DFT results

Mg$_2$SiO$_4$ (P$\bar{3}$m1)
functional: rigid-ion Morse (force field)
cell volume per atom: 11 Å³ per atom
observed: Mg2SiO4 (Pnma): volume = 10.36 Å³/atom (295 K, diffraction)

PtPd$_2$ (P$\bar{3}$m1)
functional: MACE-MPA-0 (machine-learned potential)
cell volume per atom: 15 Å³ per atom

Ge$_2$BiSbSe$_5$ (Cm), -1% [100] uniaxial strain
functional: HSE06
cell volume per atom: 27 Å³ per atom

BaInGeH (P3m1)
functional: vdW-DF3-opt2
cell volume per atom: 24 Å³ per atom

ScAgZnAl (F$\bar{4}$3m)
functional: PBEsol
cell volume per atom: 17 Å³ per atom

RbAgSe (P4/nmm)
functional: PBEsol
cell volume per atom: 27 Å³ per atom

Y$_5$Pb$_2$O$_{12}$ (C2/m)
functional: HSE06
cell volume per atom: 14 Å³ per atom

ordered K$_{0.5}$Na$_{0.5}$TlBr$_2$ (P2/m)
functional: MACE-MPA-0 (machine-learned potential)
cell volume per atom: 36 Å³ per atom

HfNbO4 (I-4m2), at 4 GPa
functional: AM05
cell volume per atom: 13 Å³ per atom

AlB3P4 (R3m)
functional: r2SCAN
cell volume per atom: 14 Å³ per atom

VIr2Rh (P4/mmm), -2% biaxial strain in the (110) plane
functional: r²SCAN+SOC
cell volume per atom: 13 Å³ per atom

Li2CaTiO4 (I-42m)
functional: PBEsol+D3(BJ)
cell volume per atom: 11 Å³ per atom